Calculated properties

Calculations on W3Te4 (space group P63/m) (-3% uniaxial strain along [1-100]) with PET-OMat-S (machine-learned potential) yield a minimum optical phonon frequency ω_min at the Γ point (imaginary modes negative) of 48.50 cm^-1.
Calculations on CuLiBaSi (space group R3m) with r2SCAN yield an E_form of -0.32 eV per atom.
With r2SCAN, we obtain for Ru3Zr5 (space group P4/mmm) (remark: without LO-TO splitting) a highest-frequency Γ mode without LO–TO splitting of 250 cm^-1.
Calculations on InGaPSb (space group Pmm2) with PBEsol (remark: without LO-TO splitting) yield a highest-frequency Γ mode without LO–TO splitting of 307 cm^-1.
Calculations on Pb3CdTe4 (space group Pmm2) with SCAN yield a cell volume per atom of 33.5 Å^3/atom.
With PET-OMat-S (machine-learned potential), we obtain for MnNb4 (space group I4/m) a cell volume per atom of 16.9 Å^3/atom.
With PET-OMAD-S (machine-learned potential), we obtain for NbWGeSi3 (space group P4/mmm) a cell volume per atom of 14.2 Å^3/atom.
Calculations on AuIn2Ag (space group I4mm) with PET-OMAD-S (machine-learned potential) yield a minimum optical phonon frequency ω_min at the Γ point (imaginary modes negative) of 46.25 cm^-1.
With HSE06, we obtain for Ag3AuSe2 (space group R32) (-2% uniaxial strain along [11-20]) a computed E_g^dir of 1.131 eV, an E_strained − E_unstrained of 0.735 meV per atom and a uniaxial stress (tension positive) of -0.508 GPa. In experiments on unstrained Ag3AuSe2 (I4132), the band gap is 0.9 eV (powder, diffuse reflectance).
With HSE06, we obtain for HgSiS (space group Pmn21) (remark: doubtful: it relaxed to a cell whose proportions differ from the given one's by over 8%) a cell volume per atom of 24.1 Å^3/atom.
With rev-vdW-DF2, we obtain for Ge3C (space group P63mc) a cell volume per atom of 18.0 Å^3/atom.
Calculations on germanium dioxide (space group P1) with PET-OMat-S (machine-learned potential) yield a cell volume per atom of 20.1 Å^3/atom. When GeO2 (P42/mnm) is measured, the volume is 9.26 Å³/atom (diffraction).